crystal	symmetry	case	observed	method	remark	calculated E_g [eV]
Na₂HgGeO₄	#25	pressurized to 3 GPa	-	SCAN	doubtful: so small a gap may close between the k-points	0.06
Li3AsO4	Pnma	on the lattice of Li3PO4	-	HSE06@PBE	-	6.38
BiSbSe₃	-	2D sheet	-	SCAN	-	0.78
rock salt barium selenide	-	-	band gap = 3.42 eV (NaCl structure, 2 K, indirect, X-Gamma)	DFT (r2SCAN)	-	2.33
Mg₂ZnSe₂S	#36	in the unit cell of Mg₂CdSe₂S	-	DFT-PBEsol	-	2.08
ordered MoSe₁.₇₅Te₀.₂₅	#8	-	-	DFT (LDA)	-	0.76
cubic boron phosphide	-	-3% uniaxial deformation along [110]	unstrained BP (F-43m): band gap = 2.1 eV	HSE06@PBE	-	1.63
SiO2	P6222	-2% biaxial strain in the (0001) plane	unstrained SiO2 (phase not stated): band gap = 9.0 eV (indirect)	HSE06@PBE	-	7.39
ordered Si₀.₇₅Sn₀.₂₅	#115	under biaxial strain of +0.8% in the (001) plane	-	HSE06@PBE	-	0.86
ordered Cd₀.₅Hg₀.₅Br₂	#115	biaxially strained by +1.5% in the (001) plane, cell otherwise fixed	-	PBE+D3	-	1.75
BaSrHfZrO₆	#216	-	-	GLLB-SC	-	6.48
ScGa₂BN₄	#156	-	-	GW (G₀W₀@PBE)	-	3.40